Computed values

According to r²SCAN, tetragonal La₄Si₂O₇S₃ [I4₁/amd, tetragonal] has a volume per atom of 16.7 Å3/atom. Experiment gives La4Si2O7S3 (I41/amd) a volume of 16.44 Å³/atom (diffraction). At the r²SCAN level, orthorhombic Sc₃Au₂Zn₉ [Immm, orthorhombic] shows a Sc 3d contribution to N(EF) in states per eV per Sc atom of 1.15, an Au 5d contribution to N(EF) in states per eV per Au atom of 0.077 and a Zn 3d contribution to N(EF) in states per eV per Zn atom of 0.010. At the r2SCAN+rVV10 level, triclinic C₃₂H₄₀N₂S₂ [P-1, triclinic] shows a S 3p electron count per atom (filled states) of 3.8 and a mean energy of the filled sulfur 3p states measured from the valence band edge of -3.91 eV. At the r²SCAN level, monoclinic Rb₅ErMo₄O₁₆ [P2/c, monoclinic] shows an average partial charge on rubidium by Bader partitioning of 0.89 e, an average partial charge on erbium by Bader partitioning of 2.28 e, an average partial charge on molybdenum by Bader partitioning of 2.69 e and an average partial charge on oxygen by Bader partitioning of -1.09 e. At the r²SCAN level, hexagonal TiBi [P6₃/mmc, hexagonal] shows an electronic density of states N(EF) with SO coupling of 0.75 per eV per atom. At the r²SCAN level, monoclinic Tl₂Cu(CO₃)₂ [P2₁/c, monoclinic] shows an electron effective mass for density of states calculations of 15 m_0, an effective conduction band density of states (300 K) of 1.5e+21 cm^-3, a spacing of the two lowest conduction bands in the spin channel of the CBM of 0.00 eV, a valence-band hole effective mass of 3.9 m_0, a mdh* of 4.6 m_0 and an effective DOS Nv (T = 300 K) of 2.4e+20 cm^-3. At the r²SCAN level, orthorhombic Hf₂ZnGa [Amm2, orthorhombic] shows a volume per atom of 18.2 Å3/atom. At the r2SCAN+rVV10 level, triclinic C₁₄H₁₅ClO₂S [P-1, triclinic] shows a modulus of rigidity (G) of 6.3 GPa, a modulus of elasticity in tension of 16.3 GPa, a Poisson's ratio of 0.29, a crystal density of 1.53 g/cm³, a bulk modulus of elasticity of 12.8 GPa and an AU of 1.6.